First-principles data

Formula & Space group & Case & experiment & Functional & Remark & Result \\
\hline
Sr2OS(11-20) surface & R-3m, #166 & thickness t = 7.9 Å & - & DFT (PBEsol) & doubtful: it includes the strain energy of another functional's geometry & specific surface energy 0.69 J/m^2 \\
PtS2 & P-3m1 & sheet, 4 layers & PtS2 (1T layered, P-3m1): band gap 1.03 eV (few layers, film, 3.8 nm, 77 K, STS) & HSE03 & - & computed band-gap energy 0.76 eV \\
TaNb3N4 (tantalum niobium nitride) & P-6m2, #187 & - & - & LAK & - & DOS within ~0.4 eV of E_F 0.070 states/eV per atom \\
SiGe3O8 & P3m1 & - & - & rSCAN & doubtful: it includes the strain energy of another functional's geometry & ΔE_mix vs. P63/mmc SiO2 and P63/mmc GeO2 13.23 meV/atom \\